Task: estimate the revPBE+D3 result for B2 InPd.
Answer: volume 17.0 Å³ per atom

Task: estimate the LAK result for tetragonal LuLiF4.
Answer: formation energy -4.09 eV per atom

Q: What does PET-MAD (a learned potential that was trained on r2SCAN), at its own relaxed structure and not DFT's give for CaWO4 in I41/a?
A: The volume is 13.0 Å³ per atom.
Experimentally, it has a volume of 13.03 Å³/atom (diffraction).

Q: What does r2SCANh give for skutterudite Os4CeP12?
A: The calculated band gap is 0.27 eV.
In the lab, it shows an optical gap of 0.3 eV (filled skutterudite, optical).

Task: estimate the r2SCANh result for orthorhombic Th2S3 in Pnma.
Answer: volume 23.4 Å³ per atom
Experimentally, it has a volume of 23.61 Å³/atom (diffraction).

Q: What does an optimally tuned hybrid give for half-Heusler NiHoSb (using the r²SCAN-relaxed structure) (remark: 4f levels left out)?
A: The calculated least direct gap is 1.48 eV.

Q: What does r2SCANh give for orthorhombic VCuRb2S4 in Fddd?
A: The lattice constant a is 5.434 Å, the lattice constant b is 13.430 Å and the lattice constant c is 23.561 Å.
As measured, VCuRb2S4 (Fddd) has a = 5.448, b = 13.31, c = 23.431 Å (293 K, diffraction, on the paper's own axes).

Q: What does DD-r2SCANH with spin-orbit coupling give for monoclinic Hg3Cs2I8 in Cm (cell and ions relaxed in r2SCAN+rVV10)?
A: The calculated least direct gap is 3.11 eV.

Task: estimate the r2SCANh result for C15 Co2Sc.
Answer: spin moment of Sc 0.40 μB and spin moment of Co 1.86 μB

Task: estimate the r2SCAN0 result for Ca2AlNbO6 in P21/c.
Answer: static dielectric constant 22.4
As measured, it has a static permittivity of 27 (ceramic, at 7.02 GHz).

Q: What does HSEsol give for cubic BaZrO3 in Pm-3m?
A: The lattice constant a is 4.162 Å.
In the lab, BaZrO3 (Pm-3m) shows a = 4.185 Å (cubic).

Task: estimate the revPBE result for monoclinic double perovskite NbInSr2O6 (remark: of the electrons alone, at long wavelengths).
Answer: refractive index 2.18 and birefringence 0.00965